Crystal	Symmetry	Case	Method	Remark	Result	measured
Al3AsSb2	P3m1, #156	-	BLYP	doubtful: the gap is so narrow that the bands may be inverted	electron band mass 0.06 m0	-
Ag2HgSiSe4	I-42m, #121	shear strain of +2.25% between the [110] and [001] directions	r2SCAN	-	mean NN distance 2.429 angstrom; shortest bond length from Se to its first coordination sphere 2.290 angstrom; longest Se bond length in the first coordination shell 2.723 angstrom	-
CdZn4S5	R3m, #160	lattice fixed to that of CdZn4Se5	HSE06	-	calculated band gap 2.25 eV	CdZn4S5 (alloy, F-43m): band gap 3.25 eV (film, 190 nm, optical absorption)
K4NiSb2S8	P-1	-	evGW@r²SCAN	-	calculated direct band gap 3.640 eV	-
ReB2-type RuB2	P63/mmc	-	HSEsol	-	calculated band gap 0.00 eV	RuB2 (orthorhombic layered, puckered boron honeycomb, Pmmn): band gap 0 eV (metallic, no gap)
Ta2Nb2CN	P3m1, #156	-	r²SCAN+SOC	-	density of states within about 0.2 eV of the Fermi energy 0.378 states/eV per atom	-
Ti5Te	C2/m	on the lattice of Zr5Te	r2SCAN	-	density of states within about 0.2 eV of the Fermi energy 1.351 states/eV per atom	-
V2CN	P3m1, #156	lattice fixed to that of Ta2CN	r2SCAN	without LO-TO splitting	highest Γ-point phonon frequency 462 1/cm	-